cesium chloride CsCl [Fm-3m, No. 225], on the lattice of RbCl by DFT (PBEsol) → calculated energy gap 5.01 eV; vs expt.: unstrained CsCl (Pm-3m): band gap 8.3 eV
strontiofluorite (SrF2), -1% biaxial strain in the (110) plane by HSE06@PBE → calculated energy gap 9.14 eV
galena (PbS), +0.75% biaxial strain in the (001) plane by GW (G0W0 from PBE) → calculated energy gap 0.85 eV; vs expt.: unstrained PbS (Fm-3m): band gap 0.41 eV (direct)
B1 ZnSe by HSEsol → calculated energy gap 0.00 eV; vs expt.: ZnSe (F-43m): band gap 2.6 eV (300 K)
tetragonal BaTiO3 [P4mm] by B3PW91 → calculated energy gap 3.48 eV; vs expt.: band gap 3.4 eV (bulk)
lanthanum molybdenum oxide La2MoO6 [I-42m, No. 121] by PBEsol+U → calculated energy gap 3.60 eV; vs expt.: band gap 3.65 eV (powder, absorption edge from reflection spectrum)
Nb3TiO8 [Cmmm] by DFT (PBE) → calculated energy gap 0.00 eV
cadmium zinc sulfide CdZnS2 [R3m, No. 160] by PBE0@PBE → calculated energy gap 3.09 eV
Si2GeO6 [C222], -1.5% biaxial strain in the (100) plane by PBE0@PBE → calculated energy gap 7.21 eV
Si3Sn [P-4m2, No. 115] by DFT (PBE) → calculated energy gap 0.23 eV
hafnium nitride HfN [Fm-3m, No. 225], on the lattice of NbN by DFT (PBE) → calculated energy gap 0.00 eV; vs expt.: unstrained HfN (Fm-3m): band gap 0 eV (a metal, no gap)
AlGa3P3Sb [P3m1, No. 156], +3% biaxial strain in the (10-10) plane by HSE06 hybrid DFT (remark: doubtful: the step to a band edge, which was taken from another method's bands, may not hold here) → calculated energy gap 0.00 eV
Ni-Ag-Al compound NiAgAl3 [P3m1, No. 156], +2.4% biaxial strain in the (0001) plane by DFT (PBE) → calculated energy gap 0.00 eV
scandium indium aluminum nitride Sc2InAlN4 [C2/m, No. 12], +1.6% uniaxial strain along [100] by DFT (PBEsol) → calculated energy gap 1.60 eV
aluminum indium nitride AlInN2 [Pm, No. 6], Pm order with 44% unlike pairs by PBE0@PBE → calculated energy gap 3.54 eV; vs expt.: Al0.5In0.5N (alloy, wurtzite, P63mc): optical gap 2.56 eV (film, sputtered on sapphire, degenerate n-type 10^20-10^21 cm-3, Burstein-Moss shifted)
alpha-HgI2 by HSE06 hybrid DFT → calculated energy gap 2.10 eV; vs expt.: band gap 2.1 eV (red tetragonal, 300 K)
Bi3Se4Br [C2/m, No. 12] by HSE06@PBE → calculated energy gap 1.52 eV
zinc-blende SiGe by HSEsol → calculated energy gap 1.05 eV; vs expt.: Si0.5Ge0.5 (alloy, amorphous): optical gap 1.43 eV (film, hydrogenated a-Si,Ge:H, about 50 at.% Ge, magnetron sputtered, Tauc plot)
copper chloride CuCl2 [P-3m1, No. 164] by PBE+D3 → calculated energy gap 0.00 eV
lead bromide PbBr2, free-standing 2D crystal by DFT (PBE) → calculated energy gap 2.76 eV
10H-ZnS [P63mc, No. 186], +0.5% biaxial strain in the (0001) plane by HSE06@PBE → calculated energy gap 3.36 eV; vs expt.: unstrained ZnS (cubic, F-43m): band gap 3.68 eV (298 K)
Fe-Co-Ni compound FeCoNi [P2/m, No. 10] by WC → calculated energy gap 0.00 eV
CdZnO2 [P-4m2], -1% biaxial strain in the (100) plane by DFT (PBE) → calculated energy gap 0.00 eV
indium aluminum nitride In2AlN3 [P3m1, No. 156] by PBE+D3(BJ) → calculated energy gap 0.23 eV
Cd5S3SeTe [Imm2, No. 44], at 4 GPa by HSE06+D3(BJ) → calculated energy gap 1.52 eV
Pd-Ag-Cu-Sn compound PdAg2Cu3Sn2 [Pm, No. 6] by DFT-LDA → calculated energy gap 0.00 eV
WMoO6 [P4/nmm], +0.5% biaxial strain in the (001) plane by r2SCAN meta-GGA → calculated energy gap 0.46 eV
copper gallium silicide CuGaSi [P4/nmm, No. 129] by DFT-LDA → calculated energy gap 0.00 eV
Ba2TiReO6 [Fm-3m], on the lattice of Sr2TiReO6 by DFT (PBEsol) → calculated energy gap 0.00 eV
zinc scandium aluminum oxide Zn2Sc3AlO8 [R-3m, No. 166], +2% biaxial strain in the (0001) plane by WC → calculated energy gap 2.89 eV
3R-MoSSe [R3m, No. 160] by PBE0@PBE → calculated energy gap 1.77 eV; vs expt.: MoSSe (P3m1): band gap 1.96 eV (film, 1 layer, 13 K, scanning tunnelling spectroscopy)
Ag-Au-Ni-Sn compound AgAuNi4Sn4 [Pm, No. 6], +1.2% uniaxial strain along [010] by DFT-LDA → calculated energy gap 0.00 eV